Crystal  Symmetry  System  Theory  Volume per atom [Å³/atom]  experiment
HfTi3Sn8  P422  -  optPBE-vdW  24  -
InGa3N3As  Cm  +2% biaxial strain in the (010) plane  DFT-PBEsol  15  -
CsBeAs  C2/m  -  DFT-r2SCAN  29  -
In₂Sc₂Zr  I4/mmm  -  SevenNet-l3i5 (machine-learned potential)  24  -
NaLiAg2Sr2S4  Cm  -  DFT-PBEsol  21  -
β-SrGeP₂O₈  -  under uniaxial strain of -1% in the [010] direction  DFT-PBEsol  12  unstrained SrGeP2O8 (C2/c): volume 12.17 Å³/atom (293 K, diffraction)
Li₂YInSeS₃  Pm  -  AM05  20  -
ordered Al₀.₅Ga₀.₅P₀.₂₅As₀.₂₅Sb₀.₅  Amm2  -  DFT-HSE06  25  -
half-Heusler ScAuSn  -  P = 8 GPa  MACE-MPA-0 (machine-learned potential)  21  ScAuSn (F-43m) at ambient pressure: volume 22.04 Å³/atom (diffraction)
CsAgMgTe₂  I4̄m2  under uniaxial strain of +3% in the [100] direction  DFT-PBEsol  33  -
BaCuGa₂  R3̄m  -  DFT-r2SCAN  24  -
Hf₃TaO  Pm3̄m  -  DFT (LDA)  16  -
Ba3In2WO9  P-3m1  -  r²SCAN+D3(BJ)  14  -
RbK2H2F  I4/mmm  +1.5% biaxial strain in the (001) plane  PET-MAD-S 1.6 (machine-learned potential)  23  -
Al2BiAsTe4  P2/m  -  MS2  26  -
Ti2Pt2InSb  I-42d  -  DFT-PBEsol  19  -
TaMoCN  R3m  -  DFT-HSE06  11  -
WPt₂Al  P4/mmm  -  DFT-r2SCAN  15  -
YAgIn₅  P4/mmm  -  DFT (LDA)  23  -
Li₄CuNBr₂  Immm  -  SCAN+rVV10  17  -
ordered CdS₀.₈Se₀.₂  I4̄  -  PET-OMAD-S (machine-learned potential)  25  -
La₃Au₃Bi₂SbH₃  R3  -  HSEsol  21  -
CsNaMoCl₆  P312  +2.4% biaxial strain parallel to (0001)  MACE-MPA-0 (machine-learned potential)  36  -
Li2LuBiTe4  P2/m  -  PET-MAD-S 1.6 (machine-learned potential)  29  -
ordered Sn₀.₁₂₅Si₀.₃₇₅Ge₀.₅  P4̄3m  -  DFT (LDA)  23  -
ordered Zn₀.₅Cd₀.₅Cu₂O₃  Pmm2  -  DFT-PBEsol  11  -
NiPtAl₂  P4/mmm  under uniaxial strain of -0.8% in the [001] direction  DFT-HSE06  13  -
K4NaAg3O4  I-42m  -  DFT-PBEsol  17  -
HfAu  P4/nmm  -  DFT-PBEsol  19  -
Zr4LiCu  Cmmm  -  DFT-PBEsol  19  -
Zr₂AuCu  P4/mmm  -  AM05  18  -
CsCo2P2  I4/mmm  -  vdW-DF3-opt1  19  -